## In2Te (P-3m1), (0001) surface, 22.1 Å film
DFT (r2SCAN) results
electronic DOS in a window of about ±0.2 eV centered on the Fermi energy: 0.297 states/eV per atom

## Al5Zn2Ta (C2/m), Hf_Ta, 1 out of 4
hybrid DFT (HSE06) results
remark: doubtful: it includes the strain energy of another functional's geometry
energy of substitution: -0.46 eV

## ZnBeTe2 (Pna2_1), (010) facet, slab thickness = 12.4 Å
DFT (r2SCAN) results
electron affinity (EA): 3.08 eV

## ordered Ga0.25Al0.75As (P3m1)
DFT (LDA) results
calculated largest energy gap near the Fermi level: 0.994 eV
calculated HOMO-LUMO gap: 0.994 eV
experiment: Ga0.25Al0.75As (alloy, F-43m): band gap 2.0 eV (300 K, indirect, Schottky barrier photoresponse)

## TiHf4C2N3 (Immm), (001) facet, slab thickness = 7.9 Å
r2SCAN+SOC results
work function: 3.51 eV

## SiSbSe3 (R-3)
rev-vdW-DF2 results
atomic volume: 26.4 A^3/atom

## L12 Pt3Cr, Hf_Cr, 1 out of 8
hybrid DFT (HSE06) results
remark: doubtful: it includes the strain energy of another functional's geometry
energy of substitution: -4.13 eV

## Pb3SnMgSe5 (Cm)
DFT (r2SCAN) results
atomic volume: 27.4 A^3/atom

## ordered In1.5Ga1.5NAs2 (Cm), v_As[0] (site 1 of 3), 36 atoms per supercell, pure elements as reference
DFT (r2SCAN) results
formation enthalpy: 2.42 eV

## Mo2Ir3Pt3 (Pm)
revTPSS results
electronic DOS in a window of about ±0.4 eV centered on the Fermi energy: 0.994 states/eV per atom

## InGeS3, Te_S in a sheet, x_Te = 16.7%
HISS results
remark: doubtful
electron affinity (EA): 4.19 eV

## tellurium trioxide (TeO3) (R-3c)
DFT (r2SCAN) results
atomic volume: 11.5 A^3/atom
experiment: volume 11.35 Å³/atom (diffraction)

## IrCu2Al4 (Cmmm), neutral Cu vacancy, 28-atom cell, from the pure elements
PET-OMat-S (machine-learned potential) results
formation enthalpy: 0.77 eV

## ordered Al0.625Ga0.375P0.5As0.5 (Cm)
hybrid DFT (HSE06) results
atomic volume: 22.2 A^3/atom

## Al2YbGe2 (P-3m1), (0001) facet, slab thickness = 13.5 Å
r2SCAN+SOC results
work function: 4.08 eV

## cadmium diarsenide (CdAs2) (P4_12_12), H_i[0], 24-atom simulation cell
DFT (r2SCAN) results
largest atomic shift in the host crystal: 0.634 Å

## CuCo3Nb2 (R-3m), Co_Nb[0], 24-atom simulation cell
r2SCAN+rVV10 results
spin polarisation of the electronic states near the Fermi level: -3.91 %
largest atomic spin magnetic moment: 1.759 μ_B

## Al7P4Sb3 (R3), v_Sb[0], 42-atom simulation cell
DFT (LDA) results
remark: doubtful: the moment doesn't fit the electron count, so bands are partly filled on this k-mesh
total spin magnetic moment of the cell: 0.504 μ_B
largest atomic spin magnetic moment: 0.124 μ_B

## ZnNiIrBa (R3m), (11-20) facet, slab thickness = 4.3 Å
hybrid DFT (HSE06) results
electronic DOS in a window of about ±0.2 eV centered on the Fermi energy: 0.432 states/eV per atom

## InSb2Te4, v_In[0] in a sheet, 28-atom simulation cell
hybrid DFT (HSE06) results
electronic DOS in a window of about ±0.4 eV centered on the Fermi energy: 0.234 states/eV per atom

## PdPtTe4 (C2/m), (110) facet, slab thickness = 4.0 Å
hybrid DFT (HSE06) results
remark: doubtful: it includes the strain energy of another functional's geometry
specific surface energy: 0.46 J/m2

## barium iridate (BaIrO3) (P6_3mc), (10-10) facet, slab thickness = 9.9 Å
DFT (r2SCAN) results
specific surface energy: 0.55 J/m2

## WYN3 (C2/m)
r2SCAN+SOC results
electron effective mass: 0.47 m_0

## ZnCd2Te3 (Cc), (010) facet, slab thickness = 13.5 Å
hybrid DFT (HSE06) results
calculated bandgap energy: 2.12 eV